MACE-MPA-0 (machine-learned potential) gives Rb3SbTe3 (space group R3m) a V/N of 45 Å³/atom.
DFT-PBEsol predicts that NiTaSi (space group P6̄m2) has a V/N of 13 Å³/atom.
DFT (r2SCAN) predicts that Mn₆SSe₂Te₃ (space group Pm) (remark: not the ground state) has a V/N of 28 Å³/atom.
TM gives BiTlMg (space group F4̄3m) a V/N of 29 Å³/atom.
DFT-PBEsol gives CsK2Br3 (space group Immm) (at 6 GPa) a V/N of 31 Å³/atom.
MACE-MPA-0+D3(BJ) (machine-learned potential) gives Au2Al2S3Se (space group C2) a V/N of 21 Å³/atom.
r²SCAN+D3(BJ) predicts that Al₃GaIn₂Se₃S₃ (space group P31m) has a V/N of 25 Å³/atom.
r²SCAN+D3(BJ) predicts that 3R-MoSSe (P = 2 GPa) has a V/N of 18 Å³/atom.
DFT-PBEsol predicts that Al₃RuFe₂ (space group P4/mmm) has a V/N of 12 Å³/atom.
PBE0 predicts that ordered Sc₀.₅Ga₀.₅N (space group Amm2) has a V/N of 10 Å³/atom.
DFT (LDA) gives NiRh₂TiB (space group P4/mmm) a V/N of 12 Å³/atom.
PET-OMat-S (machine-learned potential) gives MnCN2 (space group R-3m) a V/N of 12 Å³/atom.
TM gives CdAgAu₂ (space group P4/mmm) a V/N of 18 Å³/atom.
DFT-PBEsol predicts that LaSr (space group P3̄m1) has a V/N of 42 Å³/atom.
PET-MAD-S 1.6 (machine-learned potential) gives ordered Ta₀.₅Nb₀.₅Pt (space group C2/m) (+1.6% biaxial strain parallel to (001)) a V/N of 17 Å³/atom.
hybrid DFT (HSE06) gives AlGaBNAs₂ (space group Cm) a V/N of 16 Å³/atom.
DFT (r2SCAN) predicts that B₄P₂AsSb (space group R3m) has a V/N of 14 Å³/atom.
MS1 predicts that Sc₄As₃Te (space group Cmmm) has a V/N of 22 Å³/atom.
PET-MAD-S 1.6+D3(BJ) (machine-learned potential) gives alpha-hafnium nitride bromide a V/N of 21 Å³/atom. In experiments on it, the volume is 21.12 Å³/atom (diffraction).
DFT-PBEsol gives AlIr₂Mg₂ (space group Immm) a V/N of 17 Å³/atom.
optB86b-vdW predicts that PtCoGeSi (space group Pmn21) has a V/N of 14 Å³/atom.
DFT-PBEsol gives h-scandium(III) nitride a V/N of 13 Å³/atom. Experiment gives ScN (Fm-3m) a volume of 11.46 Å³/atom (diffraction).
DFT (r2SCAN) gives scheelite-type lead tungsten oxide (space group I4₁/a) (initial symmetry I41/a) a V/N of 15 Å³/atom. In experiments on it, the volume is 14.91 Å³/atom (diffraction).
DFT (r2SCAN) predicts that MoScC₂ (space group P6₃/mmc) has a V/N of 11 Å³/atom.
DFT-PBEsol gives In2AlP2N (space group P3m1) a V/N of 20 Å³/atom.
mBEEF gives cubic spinel cadmium indium oxide a V/N of 14 Å³/atom. When it is measured, the volume is 13.75 Å³/atom (diffraction).
DFT (r2SCAN) predicts that Sn₂Al₄Ca₃ (space group P6̄2m) has a V/N of 24 Å³/atom.
DFT (r2SCAN) gives ZnBeS₂ (space group Pmn2₁) a V/N of 17 Å³/atom.
DFT (r2SCAN) predicts that Sn₂Pb₃SeTe₄ (space group R3̄m) (-0.8% biaxial strain parallel to (112̄0)) has a V/N of 32 Å³/atom.
r²SCAN50+SOC gives GeS₂ (germanium disulphide) (space group P4₁2₁2) a V/N of 23 Å³/atom. Experiment gives GeS2 (I-42d) a volume of 22.88 Å³/atom (diffraction).
mBEEF gives TiCo2Pt (space group P4/mmm) (-1.5% biaxial strain in the (001) plane) (remark: doubtful) a V/N of 13 Å³/atom.
r²SCAN+SOC gives HfTiZr₂N₄ (space group P3m1) a V/N of 11 Å³/atom.